{"formula": "beta-NiZn", "sg": "Pm-3m", "lab value": "volume = 12.30 Å³/atom (diffraction)", "xc": "SevenNet-l3i5 (machine-learned potential)", "volume [Å³ per atom]": 12}
{"formula": "HgMnSbO4", "sg": "P4_322, #95", "xc": "PBE+U", "largest spin moment on one atom [μB]": 4.580}
{"formula": "InGaS2", "sg": "I222", "xc": "SevenNet-0 (machine-learned potential)", "volume [Å³ per atom]": 24}
{"formula": "CaTiCd4Sb4", "sg": "P2/m, #10", "xc": "MACE-MPA-0 (machine-learned potential)", "lowest optical phonon at the zone centre (negative if imaginary) [cm⁻¹]": 13.64}
{"formula": "cubic PbVO3", "sg": "Pm-3m, #221", "case": "FM ordering", "xc": "GGA-PBE", "density of states within about 0.4 eV of the Fermi level [states/eV per atom]": 0.389, "spin polarisation near the Fermi level [%]": 25.65, "largest spin moment on one atom [μB]": 0.422}
{"formula": "Mn4O3S3", "sg": "R32, #155", "case": "+3% equibiaxial strain in (0001), other strain components zero", "xc": "HSEsol", "remark": "doubtful: the step to a band edge, which was taken from another method's bands, may not hold here", "computed smallest direct gap [eV]": 1.112}
{"formula": "L12 PtNi3", "sg": "Pm-3m", "case": "at 2 GPa", "xc": "PET-OMat-S (machine-learned potential)", "remark": "without LO-TO splitting", "highest zone-center phonon [cm⁻¹]": 260}
{"formula": "ordered W0.5Mo0.5N", "sg": "P-3m1, #164", "xc": "rev-vdW-DF2", "formation energy [eV per atom]": -0.5}
{"formula": "ordered GaAs0.5Sb0.5", "sg": "P-4m2, #115", "case": "under 1 GPa pressure", "lab value": "GaAs0.5Sb0.5 (alloy, F-43m) at ambient pressure: band gap = 0.81 eV", "xc": "MS2", "computed smallest direct gap [eV]": 0.422}
{"formula": "MnFeNi6", "sg": "P4/mmm", "xc": "PET-OMat-S (machine-learned potential)", "formation energy [eV per atom]": -0.1}
{"formula": "VNbC2", "sg": "P4/mmm, #123", "xc": "GGA-PBE", "elastic constant C13 [GPa]": 120.9, "elastic constant C33 [GPa]": 643.3, "elastic constant C44 [GPa]": 175.5, "Poisson's ratio (Hill average)": 0.219, "longitudinal speed of sound in a polycrystal [km/s]": 9.148, "transverse speed of sound in a polycrystal [km/s]": 5.487}
{"formula": "CrPCl", "sg": "P3m1", "case": "on the lattice of CrAsCl", "xc": "rev-vdW-DF2", "remark": "doubtful: the gap is so narrow that the bands may be crossed or inverted", "computed band gap [eV]": 0.1}
{"formula": "GeSiCSn", "sg": "Pmm2, #25", "xc": "GGA-PBE", "volume [Å³ per atom]": 19}
{"formula": "rhombohedral graphite (carbon)", "sg": "R-3m, #166", "case": "+0.75% equibiaxial strain in (0001)", "xc": "rev-vdW-DF2", "lowest optical phonon at the zone centre (negative if imaginary) [cm⁻¹]": 855.2}
{"formula": "SnZn3Hf4O12", "sg": "Im-3, #204", "case": "ε = +2.4% along [110], all other strain components zero", "xc": "GGA-PBEsol", "uniaxial stress, positive in tension [GPa]": 7.112}
{"formula": "ZnGeO2", "sg": "C2/m", "xc": "rev-vdW-DF2", "electron effective mass [electron masses]": 0.21}
{"formula": "NdB6 (neodymium hexaboride)", "sg": "Pm-3m, #221", "lab value": "volume = 10.05 Å³/atom (diffraction)", "xc": "MACE-MPA-0 (machine-learned potential)", "volume [Å³ per atom]": 10}
{"formula": "chalcopyrite CuInSe2", "sg": "I-42d", "case": "-0.5% biaxial strain in the (001) plane", "lab value": "unstrained CuInSe2 (chalcopyrite, I-42d): density = 5.77 g/cm³; unstrained CuInSe2 (I-42d): a = 5.78 Å (experimental value quoted from Parkes et al.)", "xc": "GGA-PBEsol", "lattice constant a [Å]": 5.738, "lattice constant c [Å]": 11.69, "density [g/cm³]": 5.805, "mean distance to the nearest neighbour [Å]": 2.449, "shortest distance from Cu to its first shell of neighbours [Å]": 2.393, "longest distance from Cu to its first shell of neighbours [Å]": 2.393}
{"formula": "fct PtFe", "case": "under 3 GPa pressure", "lab value": "PtFe (P4/mmm) at ambient pressure: net moment = 1.7 μB/atom", "xc": "GGA-PBEsol", "magnetic moment [μB per atom]": 0.0}
{"formula": "bcc iron", "sg": "Im-3m, #229", "case": "-1.5% equibiaxial strain in (001)", "lab value": "unstrained Fe (Im-3m): ordered moment = 2.18 μB (for Fe, net of 3d and 4s parts, neutron diffraction)", "xc": "GGA-PBEsol", "density of states within about 0.2 eV of the Fermi level [states/eV per atom]": 0.962, "mean Fermi velocity [10⁵ m/s]": 4.021, "spin polarisation near the Fermi level [%]": 46.22, "largest spin moment on one atom [μB]": 2.188}
{"formula": "CuCo2BiO4", "sg": "C2/m", "case": "at 20 GPa", "xc": "GGA-PBEsol", "remark": "doubtful", "density of states within about 0.2 eV of the Fermi level [states/eV per atom]": 0.301}
{"formula": "Co2PtNiSi4", "sg": "Pm, #6", "case": "-2.4% [010] uniaxial strain", "xc": "GGA-PBEsol", "density of states within about 0.2 eV of the Fermi level [states/eV per atom]": 0.281, "energy relative to the unstrained cell [meV/atom]": 1.905, "uniaxial stress, positive in tension [GPa]": -1.703}
{"formula": "OsZr", "sg": "Pm-3m", "xc": "r2SCAN+rVV10", "density of states within about 0.2 eV of the Fermi level [states/eV per atom]": 0.167, "mean Fermi velocity [10⁵ m/s]": 9.602}
{"formula": "NbMoN2", "sg": "P6_3/mmc, #194", "xc": "LDA", "formation energy [eV per atom]": -1.2}
{"formula": "AgLiTaNbO6", "sg": "R3, #146", "xc": "GGA-PBE", "volume [Å³ per atom]": 12}
{"formula": "Tl2ZnCl4 (thallium tetrachlorozincate)", "sg": "P2_1, #4", "xc": "GGA-PBE", "formation energy [eV per atom]": -1.1}
{"formula": "Mg3SSe2", "sg": "P3m1, #156", "case": "ε = -1.5% along [11-20], all other strain components zero", "xc": "GGA-PBE", "remark": "without LO-TO splitting", "highest zone-center phonon [cm⁻¹]": 356}
{"formula": "HfNCl", "sg": "R-3m", "case": "+1.5% biaxial strain in the (0001) plane", "lab value": "unstrained HfNCl (β, R-3m): band gap = 3.5 eV (indirect, approximate)", "xc": "r2SCANh", "computed band gap [eV]": 3.2}
{"formula": "Na2HCl", "sg": "R-3m", "case": "-2.4% biaxial strain in the (0001) plane, other dimensions held", "xc": "GGA-PBE", "computed band gap [eV]": 4.2}
{"formula": "La2NP", "sg": "R-3m, #166", "case": "+0.5% equibiaxial strain in (0001)", "xc": "PW91", "remark": "doubtful", "density of states within about 0.2 eV of the Fermi level [states/eV per atom]": 0.114}
{"formula": "LiBGeO4", "sg": "I-4", "lab value": "volume = 9.99 Å³/atom (diffraction)", "xc": "SevenNet-l3i5+D3(BJ) (machine-learned potential)", "volume [Å³ per atom]": 10}
{"formula": "HfGeSiN4", "sg": "Cm, #8", "case": "-1.2% equibiaxial strain in (001)", "xc": "GGA-PBE", "longest distance from Hf to its first shell of neighbours [Å]": 2.232, "strain normal to the (001) plane [%]": 0.906}